Computed values

Compound, Space group, Case, observed, Functional, Remark, Result
an isolated pair of neutral Cd atoms, -, "lowest electronic state found, spin-unrestricted", -, scalar-relativistic r2SCAN, -, twice the total spin projection (2S_z) at 1.5 Å 2; twice the total spin projection (2S_z) at 1.6 Å 0.00; twice the total spin projection (2S_z) at 1.8 Å 0.00; twice the total spin projection (2S_z) at 2 Å 0.00; twice the total spin projection (2S_z) at 2.2 Å 0.00; twice the total spin projection (2S_z) at 2.4 Å 0.00
the gas-phase dissociative ionization e⁻ + SiF2(SH) → SiF2⁺ + SH + 2 e⁻, -, -, -, PBE0-D3(BJ)//ωB97X-D3(BJ), not checked against measurements, thermochemical threshold Eth(0 K) 12.57 eV
trigonal YOF, -, point defect La_Y, -, r2SCAN, "this charge state isn't settled; may be far off, from a poor partition", lanthanum Bader net charge at a total defect charge of +3 2.24 e; lanthanum Bader net charge at a total defect charge of 0 2.20 e; lanthanum Bader net charge at a total defect charge of -1 1.94 e; lanthanum Bader net charge at a total defect charge of -2 1.65 e
Si42C10O64 model of amorphous silicon oxycarbide containing 9 at.% carbon and no hydrogen, -, "one N2 molecule, at one cell's lowest site, centred 3.22 Å from the nearest atom of the undisturbed glass, closest contact N to O 3.04 Å", -, r2SCAN on r2SCAN+rVV10 geometries, "not checked against measurements; the glass is a bond-switching model; for the intact gas, which may also react with the glass", incorporation energy relative to the isolated gas species (negative if bound) -0.09 eV
ZnGaInO4, P2/m, "point defect Ir_Ga, Ga and Zn ordered in rows, charge +3, spin 1/2, about Cs symmetry", -, PBEsol on HSE06 geometries, -, summed spin population Σρ(Ga) 0.00 electrons; summed spin population Σρ(In) 0.01 electrons; summed spin population Σρ(Ir) 0.41 electrons; summed spin population Σρ(O) 0.56 electrons; summed spin population Σρ(Zn) 0.03 electrons
4H-SiC, P63mc, "point defect H_i, in its lowest form at each charge", -, HSE06, not checked against measurements, "formation energy relative to the unstrained crystal at -1.5% hydrostatic volume strain, charge +1, Fermi energy at the valence band edge 42 meV; formation energy relative to the unstrained crystal at +1.5% hydrostatic volume strain, charge +1, Fermi energy at the valence band edge -41 meV; E_form(ε_biax = -2%) − E_form(ε_biax = 0), (001) plane, q = +1, EF = EV 153 meV; E_form(ε_biax = +2%) − E_form(ε_biax = 0), (001) plane, q = +1, EF = EV -2 meV; formation enthalpy change of the defect in charge state +1 with uniaxial loading along [100] to -1% strain, preferred orientation, Fermi energy at the valence-band edge 62 meV; formation enthalpy change of the defect in charge state +1 with uniaxial loading along [100] to +1% strain, preferred orientation, Fermi energy at the valence-band edge -19 meV"
amorphous HfO2 sandwiched between TaN(001) electrodes with 4.8 additional O atoms/nm², -, Ta atom (bonded to 3 O at 2.04 to 2.09 Å and 5 N at 2.09 to 2.52 Å; 0.5 Å outside the electrode's outer plane) in a stack, -, LAK ΔSCF on r2SCAN geometries, "atoms' shifts narrowly missed their lab check; one small model of the interface; the stack has a lower, rebuilt form", "Ta 4f binding-energy shift from gaseous TaF5 (Fermi-level reference for the solid, vacuum-level reference for the gas) -10.58 eV; ΔBE (Ta 4f, vs. electrode-interior mean) 1.20 eV"
gaseous CoCp(PH3), -, name: (cyclopentadienyl)(phosphine)cobalt, -, ωB97X-D3(BJ), -, ZPE 3.045 eV
bare Mo(110), -, "In atom (in CH3In; bonded to C, and to 4 Mo of the surface) of reacted InMe3 (split into CH3In (on Mo) and 2 × CH3 (on Mo)), coverage 0.89 per nm²", -, RPBE ΔSCF on r2SCAN+rVV10 geometries, "its lab check passed, but had no case like this; its calibration, in a metal, may not carry over; other products may be lower", "binding energy of the In 3d5/2 photoemission line (zero at the Fermi level, calibrated using one measured line) 443.50 eV"
unsupported (110) nanosheet comprising 6 cationic layers of t-ZrO2 (P42/nmc), -, "indexed on a 3.6 × 3.6 × 5.2 Å cell, with 1 H2O taken up on each face per 26 Å² cell", -, HSE06 on r2SCAN+rVV10 geometries, not checked against measurements, "polymorph energy of the bulk from which the slab was cut, measured from the monoclinic (P21/c) bulk 95.3 meV per cation"
Co(CO)4 + SiH3⁺ product channel in the gas-phase dissociation of Co(SiH3)(CO)4⁺, -, -, -, ωB97M-V//ωB97X-D3(BJ), not checked against measurements; the double hybrid and the other functionals disagree, energy change on dissociation at 0 K 2.66 eV
"single Sn adatom on hydroxylated α-Al2O3(0001), with 15.3 bridging OH per nm²", -, unreacted with the surface, -, HSE06+D3(BJ)//r2SCAN+rVV10, the same calculation in r2SCAN+rVV10 missed its lab check, binding energy relative to the free atom (positive = bound) 1.43 eV
clean (110) surface of copper, -, "reaction [C4H9S]* + Hf(NMe2)4 → NMe2* + [C4H9S]Hf(NMe2)3 (Hf(NMe2)4 = tetrakis(dimethylamido)hafnium) at a full inhibitor layer of butanethiol (bound by BuSH → C4H9S* + ½ H2; 5.6 per nm²), less one molecule per cell,, 1.08 nm² cell", -, r2SCAN+rVV10, "not checked against measurements; a surface atom is drawn up, over an unknown barrier", "ΔE, separated reactants → separated products 2.24 eV"
ScCl3, R-3, -, "volume 26.11 Å³/atom (293 K, diffraction)", rev-vdW-DF2, has imaginary modes, mean atomic volume 26 Å^3/atom
the (10-13) twin boundary in WC-type TaN, -, -, -, RPBE, not checked against measurements, work of separation into two free surfaces 3.50 J/m²
a-InGaZnO (In:Ga:Zn = 1:1:2), -, "Ga atom (neighbours O at 1.87, 1.87 and 1.87 Å; nearest metal Ga at 2.90 Å; 1.61 Å from the defect) with the most spin in its sphere at an O vacancy (charge +1; the missing O was bonded to 2 Ga and 1 Zn; nearest metals Ga at 1.6 Å, Ga at 2.0 Å, Zn at 2.3 Å, Zn at 3.5 Å and Ga at 3.6 Å)", -, r2SCAN, a learned potential made the glass; this form is never the stable one in HSE06, site-projected s spin magnetisation (PAW sphere) 0.092 electrons; p spin population ρp inside the atom's PAW sphere 0.107 electrons; atomic d spin population ρd within the PAW radius 0.005 electrons